Computed values

Crystal  Symmetry  System  experimental value  Functional  Remark  Result
TaNbS4  C2/m  -  -  LDA  -  DOS near E_F (about ±0.4 eV) 0.662 states/eV per atom
NbMoWCrN2  P4mm  -  -  LDA  -  DOS near E_F (about ±0.4 eV) 0.559 states/eV per atom; degree of spin polarisation around E_F 23.19 %; maximum site-projected spin moment 1.589 μ_B
Ca4Zn2N2BiSb  I4/mmm  -  -  sX-LDA  -  DOS near E_F (about ±0.4 eV) 0.094 states/eV per atom
D019 Fe3Ga  P6_3/mmc  -  Fe3Ga (Fm-3m): ordered moment 1.7 μB (for Fe)  optPBE-vdW  -  DOS near E_F (about ±0.4 eV) 0.821 states/eV per atom; degree of spin polarisation around E_F -18.10 %; maximum site-projected spin moment 2.229 μ_B
Ti3Ir2Sn3  P-62m  Hf_Ti, 1/9 substitution  -  PBEsol  -  DOS near E_F (about ±0.4 eV) 0.710 states/eV per atom
Hf3Zr5N8  R-3m  Cl substituting for N (next to 3 Hf and 3 Zr), 1 in 16  -  HSE06  -  DOS near E_F (about ±0.4 eV) 0.254 states/eV per atom
Ti4N2PSb  P-6m2  C_P, 1/4 substitution  -  LDA  -  DOS near E_F (about ±0.4 eV) 0.592 states/eV per atom
Ti2RuAu  P4/mmm  Hf_Ti, 1/16 substitution  -  PBEsol  -  DOS near E_F (about ±0.4 eV) 0.909 states/eV per atom
SnCdSe2  P4/mmm  In_Cd, 1/8 substitution  -  r2SCAN  -  DOS near E_F (about ±0.4 eV) 0.191 states/eV per atom
Ni2AuAgSn4  C2/m  -  -  BEEF-vdW  -  DOS near E_F (about ±0.4 eV) 0.498 states/eV per atom
La4BiAs2  P2_1/m  P_As, 1/8 substitution  -  HISS  -  DOS near E_F (about ±0.4 eV) 0.595 states/eV per atom
Ta2NbSi3C6  P3m1  N substituting for C (site 6 of 6), 1 in 24  -  HSE06  -  DOS near E_F (about ±0.4 eV) 0.094 states/eV per atom
Pd3CuGa2  C2/c  Au substituting for Cu, 1 in 4  -  r2SCAN  -  DOS near E_F (about ±0.4 eV) 0.249 states/eV per atom
La2PtGe3  Pmm2  Ba substituting for La (next to 10 Ge and 2 Pt), 1 in 8  -  HSE06  -  DOS near E_F (about ±0.4 eV) 0.322 states/eV per atom
Pb3Sn2HgTe6  Pm  -  -  HSE06  doubtful: the cells may differ in a second way, such as a distortion that only some of them made, so their differences needn't come from the stated change  DOS near E_F (about ±0.4 eV) 0.091 states/eV per atom
SrCu2O3  Cmmm  -  -  PBEsol  -  DOS near E_F (about ±0.4 eV) 0.309 states/eV per atom
Ba8V7O22  R-3m  Ti_V (site 4 of 4), 1/7 substitution  -  r2SCAN+D3(BJ)-ATM  doubtful: the average over energy may be far from the value at the Fermi level itself, and can even change the other way  DOS near E_F (about ±0.4 eV) 0.145 states/eV per atom
HfNb2TiO8  Pm  F_O (site 4 of 8), 1/16 substitution  -  HSE06  -  DOS near E_F (about ±0.4 eV) 0.195 states/eV per atom
Al3N2As  P63mc  Zn substituting for Al (next to 4 N), 1 in 24  -  LDA+SOC  -  DOS near E_F (about ±0.4 eV) 0.123 states/eV per atom
Ni3Au  I4/mmm  Li_Ni (site 1 of 2), x_Li = 16.7%  -  PBEsol  -  DOS near E_F (about ±0.4 eV) 1.412 states/eV per atom; degree of spin polarisation around E_F -39.14 %; cell spin magnetic moment 1.948 μ_B; maximum site-projected spin moment 0.421 μ_B
Ba4CaTa3O12  Im-3m  C_O (next to 1 Ta), x_C = 8.33%  -  PBEsol  -  DOS near E_F (about ±0.4 eV) 0.295 states/eV per atom
Mo4Co4GeSi3  C2  Al_Si (site 1 of 2), 1/9 substitution  -  HSE06  -  DOS near E_F (about ±0.4 eV) 0.387 states/eV per atom
LaRhCuZn  R3m  Va_Cu^0, 32 atoms per supercell  -  PBEsol  -  DOS near E_F (about ±0.4 eV) 0.496 states/eV per atom
MnNiP  P-62m  -  -  PBEsol  -  DOS near E_F (about ±0.4 eV) 0.647 states/eV per atom; degree of spin polarisation around E_F -47.92 %; maximum site-projected spin moment 2.139 μ_B